When KMn15S15Cl (space group Cm) is calculated with HSE06, the calculated E_g is 3.56 eV.
We ran r2SCAN on the (1 0 1) facet of CaPtY (space group Pnma) and found that its electron work function is 2.96 eV.
We ran r2SCAN+rVV10 on Mg5N2Te2 (space group Pbam) and found that its ΔE_f is -0.90 eV per atom.
When the (1 0 1) facet of La2MnO4 (space group I4/mmm) is calculated with r2SCAN, the electron work function is 2.93 eV.
We ran r2SCAN+U+rVV10 on FeGaO3 (space group R-3) and found that its net magnetic moment μ is 0.00 μB/atom. Measurements on FeGaO3 (orthorhombic Pc2_1n, Pna21) find a saturation moment per atom of 0.09 μB (ceramic, 5 K, vibrating sample magnetometry).
When Pd7Se4 (space group P21212) is calculated with r2SCAN, the modulus of elasticity in shear is 29 GPa and the modulus of elasticity in tension is 80 GPa.
We ran r2SCAN on the (0 0 1) facet of Au5Cu2Pt (space group P4/mmm) and found that its surface energy per unit area is 1.23 J m⁻².
When Al2BCa2Ru2 (space group C2/m) is calculated with r2SCAN, the modulus of elasticity in shear is 33 GPa and the modulus of elasticity in tension is 86 GPa.
When HfN5Sc4 (space group I4/mmm) is calculated with r2SCAN, the net magnetic moment μ is 0.00 μB/atom.
We ran r2SCAN+rVV10 on the (111) surface of OsGe2 (space group C2/m) and found that its surface energy per unit area is 1.74 J m⁻².
When Mn2Ni3Si (space group P63/mmc) is calculated with r2SCAN, the net magnetic moment μ is 0.00 μB/atom.
We ran r2SCAN+U on K3MoO5 (space group P4/nmm) and found that its ΔE_f is -1.91 eV per atom.